| formula | space group | system | method | theoretical bandgap energy [eV] | observed |
|---|---|---|---|---|---|
| CdSe4Zn3 | P-4m2, No. 115 | +0.75% equibiaxial strain in (110) | HSE06 | 1.95 | CdSe4Zn3 (alloy, F-43m): band gap 2.46 eV (film, 15 K, photoluminescence) |
| Bi2O2Sr5 | P4/mmm, No. 123 | - | HSE06 | 1.19 | - |
| NaRhSe2 | R-3m, No. 166 | - | GW (G0W0@HSE06) | 1.73 | - |
| Ta2C | R-3m | on the lattice of Hf2C | v2-sregTM | 0.00 | unstrained Ta2C (hexagonal): band gap 0 eV (metallic, no gap) |